{"compound": "YCu7O12", "space_group": "Im-3", "system": "neutral O vacancy, 40-atom cell", "method": "HSE12", "remark": "doubtful: the cells may be in different spin or electronic states, so their differences needn't come from the stated change", "density of states within about 0.4 eV of the Fermi level [states/eV per atom]": 0.150}
{"compound": "stannite Cu2CdSiTe4(1 0 0) slab", "system": "15.2 Å thick film", "method": "TM", "electron affinity [eV]": 4.59}
{"compound": "Sc2Hf2PdPt11", "space_group": "I4/mmm", "method": "MACE-MPA-0 (machine-learned potential)", "transverse speed of sound in a polycrystal [km/s]": 2.384, "elastic Debye temperature [K]": 312.9}
{"compound": "In3 Te2", "system": "(11-20) film, about 9 Å thick, with scandium in place of the outermost indium", "method": "DFT (LDA)", "ionization energy [eV]": 4.27}
{"compound": "Ba2 Bi1 K1 O5", "space_group": "Immm, orthorhombic", "system": "P replacing O (P_O) (next to 1 Bi), 1 out of 20", "method": "hybrid DFT (HSE06)", "lattice constant a [Å]": 4.328, "lattice constant b [Å]": 6.567, "lattice constant c [Å]": 12.24, "mean distance from the doped site to its nearest neighbour [Å]": 2.514, "change in volume per atom [%]": 3.524}
{"compound": "Ag1 Cu2 P1 S4", "space_group": "I-42m, tetragonal", "method": "DFT (r2SCAN)", "lattice constant a [Å]": 5.505, "lattice constant c [Å]": 9.726}
{"compound": "Mo1 Re1 S3 Te1", "space_group": "Pm, monoclinic", "system": "neutral Li interstitial (Li_i), 24 atoms per supercell", "method": "r2SCAN+SOC", "density of states within about 0.4 eV of the Fermi level [states/eV per atom]": 0.384}
{"compound": "Ag2 F8 Pd1 Sn1(1 1 0) slab", "space_group": "P-1, triclinic", "system": "11.2 Å thick film", "method": "DFT (r2SCAN)", "mean distance to the nearest neighbour [Å]": 2.040, "distance between the film's outermost nuclei [Å]": 10.40, "shortest distance between two atoms [Å]": 1.942}
{"compound": "Bi1 O2 Sb3 Sr8", "space_group": "Amm2, orthorhombic", "method": "DFT (r2SCAN)", "density [g/cm³]": 4.978, "mean distance to the nearest neighbour [Å]": 2.886, "lattice constant a [Å]": 7.055, "lattice constant b [Å]": 7.055, "lattice constant c [Å]": 17.52, "mean distance from Bi to its 9 nearest neighbours [Å]": 3.538}
{"compound": "NiC4N2H8O4", "space_group": "C2/m, monoclinic", "system": "sheet, 1-layer", "method": "vdW-DF2", "ionization energy [eV]": 5.08}
{"compound": "ordered ZnS0.375Te0.625", "space_group": "Pm, monoclinic", "system": "neutral S monovacancy (V_S) (site 3 of 3), 32 atoms per supercell", "method": "DFT (r2SCAN)", "calculated widest gap near the Fermi level [eV]": 0.769, "calculated gap between filled and empty levels [eV]": 0.769}
{"compound": "F6 Hg1 Na3", "space_group": "R3, rhombohedral", "system": "Au replacing Hg (Au_Hg), 1 out of 4", "method": "hybrid DFT (HSE06)", "remark": "doubtful: it includes the strain energy of another functional's geometry", "substitution energy [eV]": -2.42}
{"compound": "chalcopyrite AgAlSe2", "space_group": "I-42d", "method": "DFT (LDA)", "volume [Å³/atom]": 23.6, "measured": "volume 23.83 Å³/atom (diffraction)"}
{"compound": "Sb3 Sn1(10-11) slab", "space_group": "R-3m, rhombohedral", "system": "12.3 Å thick film", "method": "HISS+SOC", "remark": "doubtful: it includes the strain energy of another functional's geometry", "surface energy [J/m2]": 0.33}
{"compound": "La2 Ni2 O5", "space_group": "C2/c, monoclinic", "system": "Au replacing Ni (Au_Ni) (6-fold site), 1 out of 8", "method": "DFT (r2SCAN)", "lattice constant a [Å]": 7.659, "lattice constant b [Å]": 7.770, "lattice constant c [Å]": 7.872, "mean distance from the doped site to its 6 nearest neighbours [Å]": 2.535, "change in volume per atom [%]": 2.789}
{"compound": "C2 Cu1 N3", "space_group": "Cmcm, orthorhombic", "method": "rVV10", "calculated widest gap near the Fermi level [eV]": 2.046, "calculated gap between filled and empty levels [eV]": 2.046}
{"compound": "Hf3V2S10", "space_group": "C2/m", "method": "PBEsol+DMFT", "largest lasting moment of a d shell in the paramagnet [μB]": 0.831, "largest instantaneous moment of a d shell [μB]": 1.890, "mass enhancement of the quasiparticles": 1.656}
{"compound": "Ag2Zn2Sn", "space_group": "P4/mbm", "system": "(100) surface, 3.9 Å film", "method": "DFT (r2SCAN)", "remark": "doubtful", "work function [eV]": 4.01}
{"compound": "WMoIrAg", "space_group": "Pmma", "method": "PET-OMat-S (machine-learned potential)", "formation energy [eV/atom]": 0.16}
{"compound": "2H-WTe2", "system": "Zr replacing W (Zr_W), 1 out of 8", "method": "r2SCAN+rVV10", "lattice constant a [Å]": 3.578, "lattice constant c [Å]": 14.14, "mean distance from the doped site to its 6 nearest neighbours [Å]": 2.840, "change in volume per atom [%]": 1.696}
{"compound": "Ta4NbV3C4", "space_group": "P3m1", "system": "neutral C interstitial, 48-atom cell, from the pure elements", "method": "PET-OMat-S (machine-learned potential)", "formation energy [eV]": -0.52}
{"compound": "ordered MoS1.25Se0.5Te0.25", "space_group": "Pm, monoclinic", "system": "sheet, 1-layer", "method": "r2SCAN+D3(BJ)", "remark": "doubtful", "ionization energy [eV]": 5.50}
{"compound": "Ni1 Sc1 Ti1(10-10) slab", "space_group": "P-62m, hexagonal", "system": "9.1 Å thick film", "method": "hybrid DFT (HSE06)", "calculated band gap [eV]": 0.00}
{"compound": "Dy1 Fe1 Si1", "space_group": "P4/nmm, tetragonal", "method": "HSEsol", "calculated band gap [eV]": 0.00}